Calculated properties

At the HSE06 level, Nb1 Pd1 Ti1 Zr1 (Cmm2) shows a DOS within ~0.4 eV of EF of 0.714 states/eV per atom.
At the vdW-DF3-opt1 level, Hf1 Ni6 Sc3 Zr2 (C2/m) (+2% biaxial (001) strain at constant perpendicular cell length) shows a DOS within ~0.4 eV of EF of 0.903 states/eV per atom.
At the HSE03 level, B2 Co1 Ir2 Sc1 (Cccm) (+2% biaxial (010) strain at constant perpendicular cell length) shows a DOS within ~0.4 eV of EF of 0.293 states/eV per atom, a strain energy of 17.55 meV per atom and an average in-plane normal stress (+ tensile, − compressive) of 11.25 GPa.
At the rVV10 level, Ag3 Au1 Ta4 Zr4 (I4mm) shows a DOS within ~0.4 eV of EF of 0.854 states/eV per atom.
According to mBEEF, ruthenia (RuO2) (Pa-3) has a DOS within ~0.4 eV of EF of 0.499 states/eV per atom.
At the r2SCAN-L level, HfV2Al4 (I4/mmm) shows a DOS within ~0.4 eV of EF of 0.566 states/eV per atom.
According to HISS, Cd3 In4 Mg1 Pt4 (P-43m) has a DOS within ~0.4 eV of EF of 0.356 states/eV per atom and a ΔH_mix relative to MgPtIn (F-43m) and CdPtIn (F-43m) of -2.545 meV per atom.
At the r²SCAN level, Co1 Ti2 (I4/mcm) shows a DOS within ~0.4 eV of EF of 1.182 states/eV per atom and a highest Γ-point phonon frequency of the simulation cell of 300.9 1/cm.
At the SOGGA level, As1 Ba1 Ge1 Rh2 (Fmm2) shows a DOS within ~0.4 eV of EF of 0.490 states/eV per atom.
According to r²SCAN, Sn2Ge9Pb (P3m1) has a DOS within ~0.4 eV of EF of 0.079 states/eV per atom.
According to r²SCAN, TaNbW2Mo8 (P-1) (+1.2% biaxial strain in the (100) plane) has a DOS within ~0.4 eV of EF of 0.474 states/eV per atom and an average in-plane normal stress (+ tensile, − compressive) of 4.989 GPa.
According to HISS, FeAl (Pm-3m) has a DOS within ~0.4 eV of EF of 0.251 states/eV per atom, a spin polarisation near the Fermi level of -40.16 % and a maximum local spin moment of 2.834 Bohr magnetons. Experimentally, it has an ordered moment of 0 μB (for Fe).
According to vdW-DF3-opt2, HfNb3S6Te2 (P3m1) has a DOS within ~0.4 eV of EF of 0.653 states/eV per atom.
According to r²SCAN, Al3 Hf2 Mn1 Ti1 (P6mm) (remark: doubtful) has a DOS within ~0.4 eV of EF of 0.537 states/eV per atom, a spin polarisation near the Fermi level of 31.38 % and a maximum local spin moment of 3.416 Bohr magnetons.
According to HSE06, In2 N1 Sb1 (P-4m2) has a DOS within ~0.4 eV of EF of 0.373 states/eV per atom.
According to PBEsol, Cr10 Re1 W1 (C2/m) (remark: doubtful: it relaxed to a cell whose proportions differ from the given one's by over 8%) has a DOS within ~0.4 eV of EF of 0.828 states/eV per atom, a spin polarisation near the Fermi level of -3.34 %, a highest Γ-point phonon frequency of the simulation cell of 337.7 1/cm, a maximum local spin moment of 0.522 Bohr magnetons and a ΔH_mix relative to WCr5 (Cmmm) and ReCr5 (Cmmm) of -1.675 meV per atom.
At the r²SCAN level, Mg1 O4 Sc1 W1 (Imma) shows a DOS within ~0.4 eV of EF of 0.302 states/eV per atom and a highest Γ-point phonon frequency of the simulation cell of 685.6 1/cm.
At the r²SCAN level, Ga7P2Bi4Sb (R3m) shows a DOS within ~0.4 eV of EF of 0.080 states/eV per atom.
At the rSCAN level, Hf2 Pd1 Si2 (Immm) shows a DOS within ~0.4 eV of EF of 0.502 states/eV per atom.
According to LAK, Ba1 Cu1 Ge1 Sn2 (I4mm) has a DOS within ~0.4 eV of EF of 0.230 states/eV per atom.
According to rVV10, VSSe (P3m1) has a DOS within ~0.4 eV of EF of 0.438 states/eV per atom, a spin polarisation near the Fermi level of -27.61 % and a maximum local spin moment of 0.900 Bohr magnetons.
According to r2SCAN+rVV10, Co4 Hf1 Nb1 Si4 (Cmmm) has a DOS within ~0.4 eV of EF of 0.472 states/eV per atom.
At the vdW-DF3-opt2 level, Ti2AgAl8 (P4/mmm) shows a DOS within ~0.4 eV of EF of 0.412 states/eV per atom.
At the AM05 level, Lu3 P6 Y1 Zr2 (Amm2) ((010) plane strained biaxially by +1.5%) shows a DOS within ~0.4 eV of EF of 0.278 states/eV per atom.